Simulation summary

crystal & symmetry & system & method & remark & result & experiment \\
\hline
D019 Fe$_3$Ge & P6$_3$/mmc, no. 194 & ε$_{biax}$ = -3.6% in the (0001) plane, all other strains zero & PBEsol & - & density of states within about 0.2 eV of the Fermi energy 1.085 states/eV per atom; DOS spin polarization near E$_F$ -3.93 %; largest on-site spin moment 1.722 μB; E$_{MCA}$ (positive: easy axis, negative: easy plane) 0.114 meV per atom; MCA energy density (+ easy axis, − easy plane) 1.706 MJ/m³; orbital contribution to the magnetic moment of the most magnetic element 0.045 μB & unstrained Fe3Ge (hexagonal kagome, Mn3Sn type, P63/mmc): ordered moment 2 μB (for Fe) \\
orthorhombic Ti$_3$Pt$_2$Cu$_2$Al & Pmm2, no. 25 & - & PBEsol & - & density of states within about 0.2 eV of the Fermi energy 0.832 states/eV per atom & - \\
tetragonal W$_3$Pd$_2$ & I4/mmm, no. 139 & - & r2SCAN+SOC & - & density of states within about 0.2 eV of the Fermi energy 0.709 states/eV per atom & - \\
trigonal Hf$_2$RhCu$_3$Al$_2$ & P3m1, no. 156 & - & PBEsol & - & density of states within about 0.2 eV of the Fermi energy 0.503 states/eV per atom & - \\
VRu & Imma & - & r2SCAN & - & density of states within about 0.2 eV of the Fermi energy 0.862 states/eV per atom; average Fermi velocity 3.779 10⁵ m/s; Hill-averaged shear modulus G$_H$ 118.8 GPa; polycrystalline Young's modulus (Hill) 310.1 GPa; energy relative to the CsCl-type phase 7.24 meV per atom; ν$_H$ 0.305 & - \\
trigonal TaW$_2$S$_2$Se$_4$ & P3m1, no. 156 & - & rev-vdW-DF2 & - & density of states within about 0.2 eV of the Fermi energy 0.442 states/eV per atom & - \\
orthorhombic VRhCoIr & Pmmm, no. 47 & - & r2SCAN & - & density of states within about 0.2 eV of the Fermi energy 0.539 states/eV per atom; average Fermi velocity 4.439 10⁵ m/s & - \\
Sc2FeAl4Sn2 & I4/mmm & - & LDA & - & density of states within about 0.2 eV of the Fermi energy 0.337 states/eV per atom & - \\
monoclinic Ti$_4$AsSb$_2$Bi & P2/m, no. 10 & using the Sc$_4$AsSb$_2$Bi cell parameters & HSE06 & - & density of states within about 0.2 eV of the Fermi energy 0.453 states/eV per atom & - \\
tetragonal RhNiCu$_3$Al$_5$ & P4mm, no. 99 & -1% biaxial strain parallel to (100) & r2SCAN+SOC & - & density of states within about 0.2 eV of the Fermi energy 0.284 states/eV per atom & - \\
tetragonal Ti$_2$FeCo & P4/mmm, no. 123 & - & mBEEF & doubtful & density of states within about 0.2 eV of the Fermi energy 0.497 states/eV per atom; average Fermi velocity 4.392 10⁵ m/s; DOS spin polarization near E$_F$ 49.48 %; largest on-site spin moment 1.331 μB & - \\
hexagonal WGe$_2$ & P6$_2$22, no. 180 & - & WC & - & density of states within about 0.2 eV of the Fermi energy 0.306 states/eV per atom & - \\